{"formula": "C12H12N2Te2", "sg": "P-1", "case": "+1.5% uniaxial strain along [001]", "xc": "HSE06+D3(BJ)", "calculated minimum direct band gap [eV]": 2.139, "hole effective mass m_h* harmonically averaged over directions [m_e]": 1.340}
{"formula": "C5H10N2Te2", "sg": "C2/c", "case": "at 6 GPa", "xc": "N12", "calculated minimum direct band gap [eV]": 1.282}
{"formula": "Cs2ScI5", "sg": "P4/mmm", "case": "-1.5% uniaxial strain along [001]", "xc": "optB86b-vdW", "calculated minimum direct band gap [eV]": 2.011}
{"formula": "Cd4Zn4Se7Te", "sg": "Pmm2", "xc": "HSE06 hybrid DFT", "calculated minimum direct band gap [eV]": 1.664}
{"formula": "ordered Ga0.5Al0.5Te0.375Se0.125S0.5", "sg": "P3m1", "xc": "HSE06+D3", "calculated minimum direct band gap [eV]": 1.792}
{"formula": "C5H3Cl2HgI2N", "sg": "C2/c", "xc": "DFT-LDA", "calculated minimum direct band gap [eV]": 2.214}
{"formula": "Sn3Pb3STe5", "sg": "Cm", "case": "-0.8% biaxial strain in the (001) plane", "xc": "N12", "calculated minimum direct band gap [eV]": 0.350}
{"formula": "SnO2", "sg": "Fd-3m", "xc": "HSE06@PBE", "calculated minimum direct band gap [eV]": 3.649, "lab value": "SnO2 (P42/mnm): band gap = 3.6 eV (bulk)"}
{"formula": "HfMoO5", "sg": "Amm2", "case": "at 2 GPa", "xc": "HSE06 hybrid DFT", "remark": "doubtful", "calculated minimum direct band gap [eV]": 0.462}
{"formula": "copper aluminum ditelluride", "sg": "P42/m", "xc": "r2SCAN meta-GGA", "calculated minimum direct band gap [eV]": 2.288, "lab value": "CuAlTe2 (I-42d): band gap = 2.06 eV"}
{"formula": "Bi2GeO5", "sg": "Cmc21", "xc": "HSE06 hybrid DFT", "calculated minimum direct band gap [eV]": 3.851, "lab value": "Bi2GeO5 (orthorhombic, Cmc21): optical gap = 3.35 eV (powder, nanostructure, from absorption edge near 370 nm, nanosheet microflowers, UV-vis diffuse reflectance)"}
{"formula": "PbCdSe2", "sg": "P63mc", "case": "-3% uniaxial strain along [11-20]", "xc": "DFT-LDA", "calculated minimum direct band gap [eV]": 1.146}
{"formula": "Cd6S2SeTe3", "sg": "Cm", "case": "-1% biaxial strain in the (001) plane", "xc": "GW (G0W0 from r2SCAN)", "calculated minimum direct band gap [eV]": 1.262}
{"formula": "C12Cl8N4S2", "sg": "C2/m", "case": "at 3 GPa", "xc": "HISS", "calculated minimum direct band gap [eV]": 1.391}
{"formula": "α-triphosphorus pentanitride", "sg": "C2/c", "xc": "DFT (PBEsol)", "calculated minimum direct band gap [eV]": 3.775}
{"formula": "CH4As2O", "sg": "P-421m", "case": "at 3 GPa", "xc": "r2SCAN+rVV10", "calculated minimum direct band gap [eV]": 1.309}
{"formula": "NaCuI6", "sg": "P-1", "xc": "DFT (PBEsol)", "calculated minimum direct band gap [eV]": 0.399}
{"formula": "ordered Ge1.5Si1.5N4", "sg": "R3", "xc": "HSE06 hybrid DFT", "calculated minimum direct band gap [eV]": 4.755}
{"formula": "Sn3Zn2CdSe3Te3", "sg": "P31m", "xc": "HSE06 hybrid DFT", "calculated minimum direct band gap [eV]": 1.757}
{"formula": "ordered In0.375Ga0.5Al0.125As", "sg": "Pm", "case": "-1% biaxial strain in the (010) plane", "xc": "CAM-B3LYP", "calculated minimum direct band gap [eV]": 3.119}
{"formula": "MgScInSiO6", "sg": "R3", "xc": "HSE06 hybrid DFT", "calculated minimum direct band gap [eV]": 5.244}
{"formula": "Na4SO5", "sg": "I4", "xc": "HSE06 hybrid DFT", "calculated minimum direct band gap [eV]": 3.829}
{"formula": "LiAs3O8", "sg": "C2/m", "case": "-3% biaxial strain in the (001) plane", "xc": "DD-r2SCANH", "calculated minimum direct band gap [eV]": 4.981}
{"formula": "Cs2HgSe2", "sg": "C2/m", "case": "+1.2% biaxial strain in the (001) plane", "xc": "r2SCAN meta-GGA", "calculated minimum direct band gap [eV]": 2.011, "lab value": "Cs2HgSe2 (Pbam): optical gap = 3.0 eV (at an unstated temperature, by diffuse reflectance, on a powder)"}